formula & space group & expt. & theory & average volume per atom [Å³/atom] \\
\hline
orthorhombic Y2NiSnSe6 & Pmc2_1 & - & r2SCAN+rVV10 & 26 \\
tetragonal CuMg4O5 & I4/mmm & - & r2SCAN meta-GGA & 9 \\
triclinic Sc3AsSe6 & P-1 & - & r2SCAN+rVV10 & 24 \\
monoclinic PdGa2O5 & C2/m & - & r2SCAN+rVV10 & 12 \\
tetragonal AgBe2InTe4 & I-4 & - & r2SCAN+rVV10 & 27 \\
triclinic Ga2C & P-1 & - & r2SCAN meta-GGA & 16 \\
LaVF7 & P-1 & - & r2SCAN+U+rVV10 & 14 \\
SrNiO2 & Cmcm & volume 14.34 Å³/atom (diffraction) & r2SCAN+U & 14 \\